At the HSE06 level, GeBi2Te4 (space group R-3m) shows a computed energy gap of 0.88 eV. As measured, it has an optical gap of 0.23 eV (298 K).
According to r²SCAN, a slab model of the (110) surface of NiPtCoMn (roughly 8 angstroms thick, using the ordered phase's crystallographic axes, outermost manganese atoms replaced by iron) has a computed energy gap of 0.00 eV.
According to vdW-DF-cx, the (110) surface plane of Si3Ge2C3 (space group Fmm2, #42) (film thickness 9.5 Å) (remark: doubtful: the gap is so narrow that the bands may be crossed or inverted) has a computed energy gap of 0.07 eV.
According to PBE0@PBE, the (001) surface plane of Al4GeO8 (space group C2/m, #12) (film thickness 22.7 Å) has a computed energy gap of 4.68 eV.
At the HSE06@PBE level, LuAgSe2 (space group P212121) shows a computed energy gap of 2.20 eV.
According to PBE+D4, the (001) surface plane of stishovite (SiO2) (film thickness 5.4 Å) has a computed energy gap of 4.48 eV. As measured, bulk SiO2 (P42/mnm) has an optical gap of 8.75 eV (single crystal, 290 K, optical absorption threshold).
According to PBE, the (010) surface plane of Ge3Si6C (space group Cm, #8) (film thickness 7.5 Å) has a computed energy gap of 0.18 eV.
According to HSE06@PBE, the (110) surface of zinc-blende GaP (space group F-43m) (3.8 Å film) has a computed energy gap of 2.56 eV. Experimentally, bulk GaP (F-43m) has a band gap of 2.35 eV (an indirect gap, at 1.3 K).
At the HSE06@PBE level, Sb2SeTe2 (space group R3m, #160) shows a computed energy gap of 0.22 eV. In the lab, Sb2SeTe2 (alloy, R-3m) shows a band gap of 0.38 eV (4.2 K, infrared transmission).
At the PBE0@PBE level, the (0001) surface plane of GaInO3 (space group R-3, #148) (film thickness 14.1 Å) shows a computed energy gap of 4.06 eV. In the lab, bulk GaInO3 (β-Ga2O3 type, C2/m) shows a band gap of 3.3 eV (approximate).
At the PBE level, the (001) surface of alpha-cristobalite GeO2 (space group P41212) (18.0 Å film) shows a computed energy gap of 2.17 eV. Experimentally, bulk GeO2 (rutile, P42/mnm) has a band gap of 4.68 eV (10 K, optical absorption).
According to r²SCAN, BiSnSbTe4 (space group R3m, #160) has a computed energy gap of 0.42 eV.
According to optB88-vdW, As2SSeBrCl (space group Pm) has a computed energy gap of 1.24 eV.
At the HSE06@PBE level, Na5Rb6CsO12 (space group Pmm2, #25) shows a computed energy gap of 3.15 eV.
According to HSE06@PBE, a slab model of the (110) surface of InAs (~9 Å thick, outermost As replaced by N) (remark: doubtful: the gap is so narrow that the bands may be crossed or inverted) has a computed energy gap of 0.10 eV.
According to HSEsol, GaIn2Sc3N6 (space group C2/m, #12) has a computed energy gap of 1.29 eV.
At the r²SCAN level, a sheet of W2S3Se (space group Cm) (2 layers) shows a computed energy gap of 1.39 eV.
At the PBE0@PBE level, monoclinic ZrO2 (space group P21/c) shows a computed energy gap of 6.31 eV. As measured, it has a band gap of 5.5 eV.
According to PBE+D3(BJ), In2Si2O7 (space group C2/m) has a computed energy gap of 2.68 eV.
At the PBEsol level, AlGa4P5 (space group R3m, #160) shows a computed energy gap of 1.44 eV.
At the PBE level, a sheet of InGaSe2 (space group P63mc) (3 layers) shows a computed energy gap of 0.82 eV.
According to r²SCAN, Cd4ZnS3Se2 (space group Cm) has a computed energy gap of 1.21 eV.
According to HSE06@PBE, a nanosheet of 3R-GaSe (3 layers thick) has a computed energy gap of 2.12 eV. When GaSe (R3m) is measured, the band gap is 3.0 eV (film, doped, 2 layers, 77 K, Scanning tunnelling spectroscopy).
According to rev-vdW-DF2, a nanosheet of Mg3ICl5 (space group P31m, #157) (2 layers thick) has a computed energy gap of 4.69 eV.
According to HSEsol, ZrPtSe4 (space group P2/m) has a computed energy gap of 0.32 eV.
At the HSE06 level, a nanosheet of WTe2 shows a computed energy gap of 1.70 eV.
At the r²SCAN+D3(BJ) level, the (110) surface plane of B2 CsBr (film thickness 9.0 Å) shows a computed energy gap of 4.67 eV. Experiment gives bulk CsBr (Pm-3m) a band gap of 7.3 eV.
At the PBEsol level, a (10-10) film of MgO (about 14 Å thick, with Ni for the outermost Mg) shows a computed energy gap of 0.00 eV.
At the r²SCAN level, the (001) surface plane of NiSi (space group Pmmn, #59) (film thickness 18.7 Å) shows a computed energy gap of 0.00 eV. In the lab, bulk NiSi (Pnma) shows a band gap of 0 eV (a metal, no gap).
At the PW91 level, a slab model of the (010) surface of TiSi (with a thickness of about 12 Å) shows a computed energy gap of 0.00 eV.
According to HSE03, Zr2CaBaO6 (space group I-42m, #121) has a computed energy gap of 4.97 eV.
According to PBEsol, NiPtCu4Fe2 (space group Amm2, #38) has a computed energy gap of 0.00 eV.